- tetragonal BaCaTi2O6 (P4mm), +1% uniaxial strain along [110]: MACE-MPA-0 (machine-learned potential) volume 12.7 Å3/atom
- TiC (Fm-3m), on the lattice of VC: DFT-PBE Poisson's ratio νH in the Hill approximation 0.252, isotropic aggregate VP 11.36 km/s, polycrystalline transverse sound velocity 6.545 km/s, ΘD (elastic) 1041 K [measured: unstrained TiC (Fm-3m): Poisson's ratio = 0.19, longitudinal speed of sound = 10.12 km/s (ceramic, ultrasonic pulse-echo), transverse speed of sound = 6.1 km/s (ceramic, 96% dense, pulse-echo ultrasonic), Debye temperature = 845 K (calorimetric)]